Calculated properties

Calculations on Ti2AlC (space group R3m) with r²SCAN yield a cell volume per atom of 13.9 A^3/atom.
Calculations on Ni4PdPt (space group F-43m) with PBEsol+SOC yield a computed bandgap of 0.00 eV.
Calculations on WZnSrO5 (space group C2/c) with HSE06 yield a cell volume per atom of 13.7 A^3/atom.
With GGA-PBEsol, we obtain for Hg4CdMgTe6 (space group P3m1) a cell volume per atom of 34.3 A^3/atom.
With PET-OMAD-S+D3(BJ) (machine-learned potential), we obtain for AlGaHgTeSe3 (space group P1) a vt (polycrystal) of 1.830 km s⁻¹ and an elastic Debye temperature θD of 206.0 K.
Calculations on rock-salt SrTe (space group Fm-3m) with HSE06 yield a computed bandgap of 2.49 eV. As measured, it has a smallest direct gap of 3.6 eV (optical spectroscopy).
With PET-MAD-S 1.6+D3(BJ) (machine-learned potential), we obtain for rutile SnO2 (space group P42/mnm) (remark: without LO-TO splitting) a highest phonon wavenumber at q = 0 (without LO–TO splitting) of 768 cm^-1. In the lab, it shows a highest zone-centre phonon of 773 cm⁻¹ (rutile (cassiterite), Raman).
Calculations on cubic perovskite NbBaO3 (space group Pm-3m) with LDA (VWN) yield a computed bandgap of 0.00 eV.
With HSE06, we obtain for Ta2GeSi3 (space group P4mm) a DOS near EF (about ±0.2 eV) of 0.213 states/eV per atom, a Voigt–Reuss–Hill shear modulus of 167.4 GPa, a Hill Young's modulus EH of 387.2 GPa, a VRH Poisson's ratio of 0.156, a polycrystalline longitudinal sound velocity of 6.524 km s⁻¹ and a vt (polycrystal) of 4.164 km s⁻¹.
With LC-ωPBE, we obtain for 6H-SiC (space group P63mc) (-1% biaxial strain in the (10-10) plane) a computed smallest direct gap of 9.155 eV. Measurements on unstrained SiC (cubic, F-43m) find a smallest direct gap of 6.0 eV (300 K).
Calculations on Sr2Rh (space group Fm-3m) with GGA-PBEsol yield a DOS near EF (about ±0.2 eV) of 0.949 states/eV per atom, an average vF of 3.318 10⁵ m/s, a Voigt–Reuss–Hill shear modulus of 12.81 GPa, a Hill Young's modulus EH of 34.22 GPa, a C11 of 82.54 GPa and a C12 of 10.79 GPa.
With PET-OMat-S (machine-learned potential), we obtain for FeCo2Pd (space group P4mm) (remark: without LO-TO splitting) a highest phonon wavenumber at q = 0 (without LO–TO splitting) of 245 cm^-1.
With HSE06, we obtain for Si4Ge3Sn (space group P3m1) a computed bandgap of 0.40 eV.
With GGA-PBEsol, we obtain for Al8Cu2RhTi (space group P422) (remark: without LO-TO splitting) a highest phonon wavenumber at q = 0 (without LO–TO splitting) of 353 cm^-1.
Calculations on SnSi7 (space group P3m1) (uniaxial strain ∥ [1-100]: -0.8%) with WC yield a DOS near EF (about ±0.2 eV) of 0.102 states/eV per atom.
Calculations on CdHgSSe (space group P63mc) (at the lattice parameters of HgZnSSe) with HSE06 (remark: without LO-TO splitting) yield a highest phonon wavenumber at q = 0 (without LO–TO splitting) of 325 cm^-1.
Calculations on SnZr2Mg (space group I4/mmm) with MACE-MPA-0 (machine-learned potential) yield a bulk modulus K of 96 GPa.
With r²SCAN, we obtain for Ba2Mg3Zn (space group R-3m) an E_f of -0.07 eV atom⁻¹.
With DD-RSH-CAM, we obtain for BeS (space group P-3m1) a computed smallest direct gap of 6.489 eV.
With vdW-DF2, we obtain for LuZnNO (space group P4/mmm) (remark: doubtful: it includes the strain energy of another functional's geometry) an E_f of -1.83 eV atom⁻¹.
Calculations on CoAg2Sr2O2S2 (space group I4/mmm) with HSE06 yield a largest single-site spin moment (m_max) of 2.641 Bohr magnetons.
With HSE06, we obtain for RuLuNaH6 (space group F-43m) (+6.75% [110]/[001] shear strain) a computed bandgap of 4.01 eV.
Calculations on NbZr3 (space group Pmm2) (on the lattice of HfZr3) with r²SCAN (remark: doubtful: this method may have relaxed the cell to another structure than the given one) yield a DOS near EF (about ±0.2 eV) of 1.371 states/eV per atom, an average vF of 2.730 10⁵ m/s, an orientationally averaged unscreened plasma frequency of 4.006 eV and a direction-averaged ρλ of 10.82 10⁻¹⁶ Ω m².
Calculations on TaCo2P2 (space group P-3m1) (on the lattice of ZrCo2P2) with vdW-DF3-opt2 yield a DOS near EF (about ±0.2 eV) of 0.581 states/eV per atom.